Computed values

compound; space group; system; measured; theory; remark; result
Ge4Se3S; Cm; -; GeS0.25Se0.75 (alloy, Pnma): band gap 1.27 eV (nanostructure, diffuse reflectance); HSE06; -; computed bandgap energy 0.66 eV
cubic Ir1 Ni1 Sc1 Y1(110) surface; F-43m, no. 216; 11.6 Å film; -; r2SCAN; -; work function 3.52 eV
rhombohedral F6 Ni1 Pt1; R-3, no. 148; -; a = 4.93, c = 13.68 Å (diffraction); PBEsol; -; "length of lattice vector a 4.917 Å; c-axis length 13.58 Å"
tetragonal Mo1 Ta1 W2(110) surface; P4mm, no. 99; 4.5 Å film; -; WC; -; mean density of states in a window of roughly ±0.2 eV centred on E_F 1.185 states/eV per atom
monoclinic Lu1 N12 W4 Y3; C2, no. 5; -; -; optPBE-vdW; doubtful; CBM effective mass 1.55 m_e
hexagonal Ge2 Hf3 Ru3 Si1; P-62m, no. 189; -; -; r2SCAN; -; E_form -0.90 eV per atom
tetragonal Cu4 Pd4 Pt1(100) surface; I4/mmm, no. 139; 8.0 Å film; -; LDA; -; mean density of states in a window of roughly ±0.2 eV centred on E_F 1.133 states/eV per atom
Ti5WGe2Si2; Cmmm; (100) surface, 3.5 Å film; -; r2SCAN; -; work function 3.91 eV
Ta4N5; I4/m; Y substituting for Ta, 1 in 16; -; HSE06; -; mean density of states in a window of roughly ±0.4 eV centred on E_F 0.125 states/eV per atom
La2C2O; -; (010) film, about 9 Å thick (on the ordered crystal's own axes), with B for the outermost C; -; PBEsol; -; "average nearest-neighbor distance ⟨d_NN⟩ 1.992 Å; z_max − z_min of the atomic positions 7.489 Å; distance from a substituted site to the nearest host atom in the film 1.409 Å"
tetragonal As1 F5 O1 Rb2(100) surface; I4mm, no. 107; 11.8 Å film; -; r2SCAN; -; E_vac − E_CBM 2.39 eV
Pb2CdSnTe4; P4mm; (110) surface, 6.3 Å film; -; PET-OMAD-S (machine-learned potential); -; surface energy γ 0.16 J/m2